Calculated properties

With HSE06, we obtain for MgSnO2F2 (Pmma) a calculated least direct gap of 3.47 eV. Experimentally, InPS4 (I-4) has a band gap of 3.44 eV. Calculations on InPS4 (I-4, tetragonal) with r2SCAN yield a calculated least direct gap of 2.93 eV. As measured, BiO2 (C2/c) has an optical gap of 2.0 eV (monoclinic, powder, UV-Vis diffuse reflectance). Calculations on BiO2 (C2/c) with HSE06 yield a calculated least direct gap of 2.42 eV. As measured, Na3As (Na3As type, P63/mmc) has a density of 2.37 g/cm³ (X-ray density). With r2SCANh, we obtain for Na3As (Fm-3m, cubic) a calculated least direct gap of 1.25 eV and a density of 2.71 g/cm³. Calculations on ZrK4Te4 (P2_1/c, monoclinic) with HSE06 yield a calculated least direct gap of 2.84 eV. With HSE06, we obtain for Be2GeO4 (P2_1/c, monoclinic) a calculated least direct gap of 6.62 eV. Calculations on MgBa2B3C3O9N3 (R3, rhombohedral) with HSE06 yield a calculated least direct gap of 6.27 eV, a calculated band gap with spin-orbit coupling of 6.24 eV, a density of 3.78 g/cm³ and an energy above competing phases of 24 meV/atom. In experiments on MgSiAs2 (I-42d), the band gap is 1.83 eV. Calculations on MgSiAs2 (P-42c, tetragonal) with HSE06 yield a calculated least direct gap of 1.16 eV. With HSE06, we obtain for Bi2RbCs (P2_12_12_1, orthorhombic) a calculated least direct gap of 0.76 eV and a calculated band gap with spin-orbit coupling of 0.49 eV. Calculations on CdBiO2Br (Pnma, orthorhombic) with HSE06+D3 yield a calculated least direct gap of 3.32 eV, a density of 6.88 g/cm³ and an energy above competing phases of 24 meV/atom. Calculations on LiHg2GaSe4 (I-42m) with HSE06+D3 yield a calculated least direct gap of 1.47 eV, a calculated band gap with spin-orbit coupling of 1.35 eV, a density of 6.59 g/cm³ and an energy above competing phases of 6 meV/atom. With r2SCANh, we obtain for NbVO4 (P2/c) a calculated least direct gap of 2.21 eV, a density of 5.32 g/cm³ and an energy above competing phases of -44 meV/atom. With HSE06, we obtain for CsB2PO6 (Pna2_1, orthorhombic) a calculated least direct gap of 7.16 eV and a calculated band gap with spin-orbit coupling of 6.99 eV. Calculations on diopside (MgCaSi2O6) (C2/c, monoclinic) with r2SCAN yield a calculated least direct gap of 5.96 eV. Experimentally, Ag2Se (P212121) has a band gap of 0.07 eV (approximate). With HSE06, we obtain for Ag2Se (I4132) a calculated least direct gap of 0.57 eV. Calculations on V2Ti2BeMgO8 (P2_1, monoclinic) with r2SCAN+U yield a calculated least direct gap of 0.67 eV. With r2SCANh, we obtain for Sn3CaS4 (R3, rhombohedral) a calculated least direct gap of 1.65 eV, a calculated band gap with spin-orbit coupling of 1.53 eV, a density of 4.26 g/cm³ and an energy above competing phases of 60 meV/atom. Calculations on BeMg3Se4 (I-42m, tetragonal) with HSE06 yield a calculated least direct gap of 3.73 eV and a density of 3.47 g/cm³. When In0.25Ga0.75N (alloy, wurtzite, P63mc) is measured, the band gap is 2.71 eV (film, spectroscopic ellipsometry). With HSE06, we obtain for Ga3InN4 (Cm, monoclinic) a calculated least direct gap of 2.18 eV. Calculations on rucklidgeite (Bi2PbTe4) with HSE06 yield a calculated least direct gap of 0.93 eV. With HSE06, we obtain for PoO2 (Pa-3, cubic) a calculated least direct gap of 2.83 eV. Calculations on Na2Si2O5 (I4_1, tetragonal) with r2SCAN yield a calculated least direct gap of 5.07 eV. With HSE06, we obtain for B3AsSe2 (R3m, rhombohedral) a calculated least direct gap of 2.95 eV. With HSE06, we obtain for Ga8Te7Se5 (P1, triclinic) a calculated least direct gap of 2.05 eV. In experiments on ZnTe (F-43m), the band gap is 2.26 eV. With HSE06, we obtain for ZnTe (F-43m, cubic) a calculated least direct gap of 2.24 eV. Experimentally, W3Y2O12 (Pbcn) has a density of 4.4 g/cm³. Calculations on W3Y2O12 (C2/c, monoclinic) with r2SCAN0 yield a calculated least direct gap of 6.98 eV, a density of 5.50 g/cm³ and an energy above competing phases of 49 meV/atom. With HSE06, we obtain for Sc6SeO12 (R-3, rhombohedral) a calculated least direct gap of 4.82 eV, a calculated band gap with spin-orbit coupling of 4.82 eV, a density of 4.34 g/cm³ and an energy above competing phases of 23 meV/atom. With r2SCAN+U, we obtain for TaTiRhO6 (P4_2nm, tetragonal) a calculated least direct gap of 1.26 eV. Calculations on In4MgSe6 (P-3m1, trigonal) with HSE06+D3 yield a calculated least direct gap of 1.32 eV, a density of 5.40 g/cm³ and an energy above competing phases of 4 meV/atom. With HSE06+D3, we obtain for Cu2MgTe2 (P-3m1) a calculated least direct gap of 1.99 eV and a density of 6.55 g/cm³. Calculations on KAgTa2Si4O14 (P21) with HSE06 yield a calculated least direct gap of 5.31 eV and a calculated band gap with spin-orbit coupling of 5.06 eV. Calculations on Sn3Ge4Si (Pmn2_1, orthorhombic) with HSE06 yield a calculated least direct gap of 0.36 eV.